Computed values

[r2SCAN+SOC] Be2Hf (space group P6/mmm), Nb at the Hf position (NbHf), 1 of 12 replaced: density of states within about 0.4 eV of the Fermi energy = 0.497 states/eV per atom
[r2SCAN+rVV10] Ti3VMn4 (space group P4/mmm), neutral vanadium-on-Ti antisite (site 1 of 2), supercell of 32 atoms (remark: doubtful: the average over energy may be far from the value at the Fermi level itself, and can even change the other way): density of states within about 0.4 eV of the Fermi energy = 0.927 states/eV per atom
[DFT-PBEsol] SrYCuS3 (space group P21/m), (010) surface, 3.9 Å film: ionization potential = 4.9 eV
[HSEsol+SOC] ScPdZn4 (space group F-43m), neutral Pd vacancy defect (VPd), supercell of 24 atoms: density of states within about 0.4 eV of the Fermi energy = 0.412 states/eV per atom
[DFT-r2SCAN] cubic Laves phase NbCr2, Pt at the Nb position (PtNb), 1 of 8 replaced: lattice parameter a = 6.883 Å, mean dopant-site bond length (CN = 16) = 2.864 Å, lattice volume change on a per-atom basis = -1.320 %
[DFT-r2SCAN] (11-20)-oriented MgCd3ZnTe5 surface (space group R3m), film 9.0 angstroms in thickness: ionization potential = 5.7 eV
[DFT-HSE06] Ba2VO4 (space group P21/c): lattice parameter a = 6.144 Å, unit-cell parameter b = 7.668 Å, c-axis length = 11.64 Å, conventional unit-cell parameter β = 117.6 ° [experimental value: a = 6.019 Å (powder, Guinier XRD, on the paper's own axes)]
[DFT-r2SCAN] (001)-oriented manganese carbonate surface (space group P2/c), film 11.6 angstroms in thickness (remark: not the ground state): maximum atom-resolved spin moment = 4.404 μB
[DFT-r2SCAN] K2Ag2ZrTe4 (space group C222), vanadium at the Zr position, 1 of 4 replaced: total spin moment m_s of the cell = 1 μB, maximum atom-resolved spin moment = 1.335 μB
[DFT-r2SCAN] TiMo3N4 (space group P6_3/mmc), C at the N position (CN) (next to 6 Mo), 12.5% C substitution: lattice parameter a = 5.725 Å, c-axis length = 5.608 Å, mean dopant-site bond length (CN = 6) = 2.149 Å, lattice volume change on a per-atom basis = 0.704 %
[DFT-HSE06] LiGeBiTe3 (space group P3m1), (11-20) surface, 8.5 Å film: computed lowest direct bandgap = 1.566 eV
[rVV10] HfTi5Te18 (space group P1): Ti–neighbour distance averaged over the 8 closest atoms = 2.966 Å
[sX-LDA] WTiSiC3 (space group P3m1): computed band gap = 0.0 eV
[DFT-HSE06] (010)-oriented FrSeO2F surface (space group P2_1/m), film 13.2 angstroms in thickness: computed lowest direct bandgap = 5.149 eV
[SCAN+rVV10] Y4Se3O2 (space group C2/m), Te substituting for Se (6-fold site), 1 in 9 (remark: doubtful: it includes the strain energy of another functional's geometry): ΔE_sub = 1.7 eV
[DFT-PBEsol] Ti2SnN (space group P63/mmc): density of states within about 0.4 eV of the Fermi energy = 0.644 states/eV per atom